Task: estimate the PBEsol result for NaCuHgSnSe4 [I-4] (under biaxial strain of +2.4% in the (110) plane).
Answer: atomic volume 28 A^3/atom

Task: estimate the LDA result for CaO [P63/mmc].
Answer: atomic volume 16 A^3/atom
In the lab, CaO (Fm-3m) shows a volume of 13.91 Å³/atom (diffraction).

Task: estimate the PBEsol result for Na2PbSnCl6 [R3].
Answer: atomic volume 28 A^3/atom

Q: What does HSE06 give for Sn2Sb2Te4Se [Cm]?
A: The atomic volume is 33 A^3/atom.

Task: estimate the PBEsol+SOC result for Mg5SeTe4 [I-4m2] (-2% biaxial strain in the (001) plane).
Answer: atomic volume 31 A^3/atom

Task: estimate the rVV10 result for RuO4 [I-42m] (at 3 GPa).
Answer: atomic volume 13 A^3/atom

Q: What does LAK give for antiperovskite Ca3SnO [Pm-3m]?
A: The atomic volume is 23 A^3/atom.
Measurements on it find a volume of 22.59 Å³/atom (diffraction).

Task: estimate the MACE-MPA-0+D3(BJ) (machine-learned potential) result for Cs2TlVSe4 [I-42m].
Answer: atomic volume 34 A^3/atom

Task: estimate the EAM (force field) result for ordered Mo0.25W0.75 [Immm] (under biaxial strain of -2% in the (010) plane).
Answer: atomic volume 15 A^3/atom

Q: What does HSE06 give for YCoAl2 [Cmcm]?
A: The atomic volume is 18 A^3/atom.

Task: estimate the r2SCAN result for CuTaO3 [C2/m].
Answer: atomic volume 14 A^3/atom

Task: estimate the rVV10 result for HgRhNiIn [F-43m].
Answer: atomic volume 17 A^3/atom